Simulation summary

Calculations on In3GaS6 in R3 with GW (G₀W₀@PBE) yield a calculated direct gap Eg,dir of 1.169 eV.
Calculations on wurtzite aluminum antimonide in P63mc, hexagonal ([11-20]–[0001] shear strain: +1.5%) with GW (G₀W₀@PBE) yield a calculated direct gap Eg,dir of 1.428 eV. Experiment gives unstrained AlSb (F-43m) a smallest direct gap of 2.22 eV.
Calculations on anatase-type zirconia with HSE03 yield a calculated direct gap Eg,dir of 5.606 eV. In the lab, ZrO2 (monoclinic, P21/c) shows a smallest direct gap of 5.3 eV (electron energy loss spectroscopy).
With DFT (LDA), we obtain for HfGeTi2O8 in Pmm2, orthorhombic a calculated direct gap Eg,dir of 2.106 eV.
Calculations on barium strontium zirconium oxide (BaSrZr2O6) in Amm2, orthorhombic ([100]–[010] shear strain: +1.12%) with DFT-r2SCAN yield a calculated direct gap Eg,dir of 4.076 eV.
With HSE06@PBE, we obtain for MgGe2ZrO5 in P3m1, trigonal (ε_biax = +1.5% in the (0001) plane, all other strains zero) a calculated direct gap Eg,dir of 2.660 eV.
Calculations on potassium niobium sulfide (KNbS3) in R3m, rhombohedral with HSE06@PBE yield a calculated direct gap Eg,dir of 2.532 eV.
With DFT (LDA), we obtain for rock-salt rubidium bromide in Fm-3m, cubic a calculated direct gap Eg,dir of 4.307 eV. Experiment gives RbBr (Fm-3m) a band gap of 7.4 eV (rocksalt).
With GW (G₀W₀@PBE), we obtain for zinc telluride a calculated direct gap Eg,dir of 2.061 eV. Measurements on it find a band gap of 2.25 eV (zinc blende).
Calculations on ferroelectric lithium niobate with DFT-PBE yield a calculated direct gap Eg,dir of 3.562 eV. Measurements on it find a smallest direct gap of 3.9 eV (single crystal, 298 K, direct transition).
Calculations on HfO2 in P42/nmc (-2% biaxial strain in the (001) plane) with PW91 yield a calculated direct gap Eg,dir of 4.830 eV. In experiments on unstrained HfO2 (monoclinic, P21/c), the smallest direct gap is 5.61 eV (powder, 300 K, diffuse reflectance).
Calculations on gallium aluminum phosphide (Ga3AlP4) in Cm, monoclinic ((001)-plane biaxial strain: +3%) with HSE06@PBE yield a calculated direct gap Eg,dir of 1.825 eV.